According to r²SCAN+D3(BJ), ordered PtSe1.5Te0.5 in P3m1, trigonal has a lowest optical-branch frequency at the BZ center (negative for an imaginary mode) of 34.18 cm-1.
According to PBEsol, MgZnSi in P-62m has an intrinsic resistivity at 300 K of 13.0 micro-ohm cm.
According to ωB97X, Na2CuAg3Cl6 in C2, monoclinic (ε_biax = -3.6% in the (100) plane) has a computed energy band gap of 7.45 eV.
According to PBEsol, ZnAl2SeTe3 in P1, triclinic (remark: without LO-TO splitting) has a highest optical phonon frequency at Γ of 343 cm-1.
At the PBEsol level, Ga5N4Sb in Imm2, orthorhombic shows a volume per atom of 13.8 A^3/atom.
According to PET-MAD-S 1.6+D3(BJ) (machine-learned potential), Bi2S2Se in R-3m, rhombohedral has a stiffness matrix element C44 of 18.05 GPa and a νH of 0.275.
According to PET-MAD-S 1.6 (machine-learned potential), ordered TaGe0.5Si1.5 in Amm2, orthorhombic has a lowest optical-branch frequency at the BZ center (negative for an imaginary mode) of 126.9 cm-1.
According to HSE06, Ta3Nb3As3Sb2P in C2 (-1.5% biaxial strain in the (001) plane) has a volume per atom of 17.7 A^3/atom.
At the Tersoff (force field) level, ordered Si0.1Ge0.9 in I-4m2, tetragonal (ε_[110] = +0.8%, uniaxial) shows an E_strain of 0.512 meV/atom and a uniaxial stress σ (positive in tension) of 0.922 GPa.
At the HSE06+D3 level, γ-InSe in R3m, rhombohedral (remark: without LO-TO splitting) shows a highest optical phonon frequency at Γ of 230 cm-1. When InSe (R3m) is measured, the highest zone-centre phonon is 225 cm⁻¹ (γ (3R), single crystal, A1 nonpolar mode, Raman scattering).
At the LDA level, AgPO3 in C2/m shows a volume per atom of 10.6 A^3/atom. In experiments on AgPO3 (P21/c), the volume is 13.24 Å³/atom (293 K, diffraction).
At the HSE06 level, ZnB2GeO6 in R-3 shows a theoretical density of 4.840 g/cc, a ⟨dNN⟩ of 1.501 Å, a unit cell dimension a of 4.583 Å, a cell length c of 14.47 Å and an average nearest-neighbor distance at the 6-coordinate Zn site of 2.137 Å.